DFT results

compound	symmetry	case	method	remark	result	observed
NaLiLa4Co2O12	R-3	-	r²SCAN	-	bulk modulus 129 GPa	-
Ni3ZnC	Pm-3m	(100) surface	r²SCAN	on the NiZn side of (100), next to Ni	barrier to splitting adsorbed H2 in r2SCAN 0.23 eV; transition-state energy for splitting H2 in r2SCAN -0.45 eV	-
La2Be30Si3 (lanthanum beryllium silicide)	P-6, #174	-	r²SCAN	-	volume 10.3 Å³ per atom	-
PrH2 (praseodymium hydride)	Fm-3m, #225	non-spin-polarized	r²SCAN	-	formation energy -0.72 eV per atom	PrH2 (Fm-3m): formation enthalpy -200 kJ/mol (single crystal, 298 K)
TmTi31C32 (thulium titanium carbide)	C2/m, #12	-	r²SCAN	-	density 5.15 g/cm³; energy above competing phases 26 meV/atom; states at Fermi level 0.12 per eV per atom	-
Hf2Te (hafnium telluride)	C2/m, #12	-	r²SCAN	-	formation energy -0.56 eV per atom	-
ordered Hf0.5Ti0.5O2	P2/c, #13	-	r²SCAN	-	bulk modulus 166 GPa	Hf0.5Ti0.5O2 (columbite-type (alpha-PbO2), disordered cations, Pbcn): bulk modulus 147 GPa (ceramic, 300 K, high-pressure x-ray diffraction)
CaAl2S4 (calcium aluminum sulfide)	Pnma, #62	-	r²SCAN	-	magnetic moment 0.00 μB per atom	-
BaIn2SiSe2S4	P31	-	HSE06+D3	-	calculated band gap 3.01 eV	-
Sr3(SO4)F4	Pmma, #51	-	HSE	-	calculated least direct gap 7.43 eV; density 4.11 g/cm³; energy above competing phases 17 meV/atom	-
PrScS3 (praseodymium scandium sulfide)	Pnma, #62	-	r²SCAN	-	bulk modulus 80 GPa	-
AlTa4S8 (aluminum tantalum sulfide)	R3m, #160	-	HSE	-	calculated least direct gap 0.63 eV	-
Pd31Se6	Cmm2	-	r2SCAN+rVV10	-	volume 16.8 Å³ per atom	-
CaY8MgSi6O26	P3, #143	-	r²SCAN	-	magnetic moment 0.00 μB per atom	-
ThCN	C2/m, #12	-	r²SCAN	-	density 8.42 g/cm³; energy above competing phases 30 meV/atom; cohesive energy 7.26 eV/atom	-
BeMo2O4	Pnma	-	r2SCAN+U	-	formation energy -2.25 eV per atom	-